Computed values

Ni-Al compound Ni4Al (I4/m), (001) surface plane, 5.3 Å thick layer by HSE06 -> computed bandgap 0.00 eV
francium zinc arsenide (FrZnAs) (P-6m2) by HSE06 -> computed bandgap 0.64 eV
magnesium zinc cadmium oxide (Mg4ZnCdO6) (Pm) by SevenNet-l3i5+D3(BJ) (machine-learned potential) -> volume 10.2 A^3/atom
titanium tungsten niobium oxide (TiW2NbO8) (Cmmm), (100) surface plane, 10.1 Å thick layer by MS1 (remark: doubtful: it includes the strain energy of another functional's geometry) -> surface formation energy 1.11 J m-2
Ni1 O6 Po1 Sr2 (C2/m), S_O (5-fold site), 1 out of 18 by r²SCAN -> unit-cell parameter a 9.918 angstrom, length of lattice vector b 5.623 angstrom, lattice constant c 5.741 angstrom, mean nearest-neighbor distance dNN of the dopant site 2.118 angstrom, atomic volume change ΔΩ/Ω0 4.256 %
H-type lanthanum disilicate (P-1), V_Si^× (site 1 of 4), relative to the pure elements, supercell of 44 atoms by HSE06 (remark: doubtful: it includes the strain energy of another functional's geometry) -> formation energy 12.06 eV
PdCoO2 delafossite by PBEsol+DMFT -> largest paramagnetic-state d-shell local moment at long times 0.087 Bohr magnetons, largest instantaneous d-shell moment m_inst 1.031 Bohr magnetons
TaMo8 (I4/mmm) by PBEsol -> min. optical phonon freq. at Γ (imag. as negative) 127.0 1/cm
Mo-Ru-Al compound MoRuAl4 (Cmmm), (010) surface plane, 8.5 Å thick layer by r²SCAN -> electronic density of states near the Fermi level (within about 0.2 eV) 0.247 states/eV per atom
Ti3AlN2 MAX phase, V_Ti^× (6-fold site), periodic cell with 48 atoms by PBEsol -> electronic density of states near the Fermi level (within about 0.4 eV) 0.445 states/eV per atom
Hg2 Po1 Te1 (P4/mmm), Sn_Po, 1 out of 8 by N12 -> electronic density of states near the Fermi level (within about 0.4 eV) 0.575 states/eV per atom
Ta-Pt-Cu-Zn compound TaPtCuZn (F-43m) by r²SCAN -> unit-cell parameter a 6.166 angstrom, mass per unit volume 14.31 g cm⁻³, mean nearest-neighbor separation 2.670 angstrom, min. internuclear distance 2.670 angstrom
beryllium mercury sulfide (BeHgS2) (R3m), (11-20) surface plane, 7.5 Å thick layer by HSE06 -> computed min. direct gap 2.619 eV
Cs1 S1 Se2 V1 (010) (P-1), 6.6 Å thick layer by r²SCAN -> magnetic moment per atom 0.00 μB/atom
zinc indium aluminum oxide (Zn2In3AlO8) (R-3m), Al_In^×, periodic cell with 28 atoms by DD-RSH-CAM -> computed widest band gap in the vicinity of the Fermi level 4.714 eV, computed ε(lowest unoccupied) − ε(highest occupied) 4.714 eV
Ga2 Hg1 Po4 (I-42m) by PBEsol -> elastic tensor component C44 14.27 GPa, νH 0.328, longitudinal sound velocity vl (polycrystalline) 2.454 km/s, transverse wave speed cT in a polycrystalline solid 1.241 km/s, Debye characteristic temperature from elastic data 128.2 K
palladium iridium telluride (PdIrTe3) (Cmc2_1) by PET-OMat-S (machine-learned potential) -> G_VRH 37.40 GPa, VRH-averaged elastic modulus E 99.27 GPa, νH 0.327, longitudinal sound velocity vl (polycrystalline) 3.909 km/s, transverse wave speed cT in a polycrystalline solid 1.981 km/s, Debye characteristic temperature from elastic data 230.0 K
cobalt vanadium oxide (CoVO4) (C2/m), (001) surface plane, 17.8 Å thick layer by HSE06 -> computed min. direct gap 2.630 eV
Hf-Zn compound Hf3Zn2 (P4/mmm), (101) surface plane, 9.5 Å thick layer by HISS -> vacuum work function 4.03 eV
indium gallium aluminum nitride (In3Ga2AlN6) (R3), Pb_Ga (site 1 of 2), 1 out of 4 by PBEsol+D3(BJ) (remark: doubtful: the moment doesn't fit the electron count, so bands are partly filled on this k-mesh) -> total spin magnetic moment of the cell 0.875 Bohr magnetons, largest on-site spin moment 0.146 Bohr magnetons
AgNCO (Cmcm), Si substituting for O, 8.33% Si by TASK -> computed widest band gap in the vicinity of the Fermi level 0.538 eV, computed ε(lowest unoccupied) − ε(highest occupied) 0.535 eV; vs experiment: undoped AgNCO (Cmcm): optical gap = 4.0 eV (optical)
B4 In1 N4 P1 (R3m) by WC -> electronic density of states near the Fermi level (within about 0.4 eV) 0.147 states/eV per atom
titanium indium sulfide (Ti2InS) (R3m), (11-20) surface plane, 6.7 Å thick layer by HSE06 -> vacuum work function 4.05 eV
Br4 Cs5 H1 (100) (I4/mmm), 10.1 Å thick layer by PBEsol -> valence band maximum below the vacuum level 3.78 eV